Comparing methods with experiment: volume

VF3·2H2O (P21/c): calculated: r2SCAN+U+rVV10 9.02 Å³/atom | experiment: 9.50 Å³/atom (100 K, diffraction)
BaP2O6 (P212121): calculated: r²SCAN 14.06 Å³/atom | experiment: 13.95 Å³/atom (293 K, diffraction); 14.08 Å³/atom (diffraction)
orthorhombic SrPbO3 (Pnma): calculated: GGA-PBE 15.34 Å³/atom; LDA 14.22 Å³/atom; vdW-DF2 16.32 Å³/atom | experiment: 14.54 Å³/atom (diffraction)
NH4CoPO4·H2O (Pmn21): calculated: r2SCAN+U+rVV10 8.28 Å³/atom | experiment: 8.44 Å³/atom (293 K, diffraction)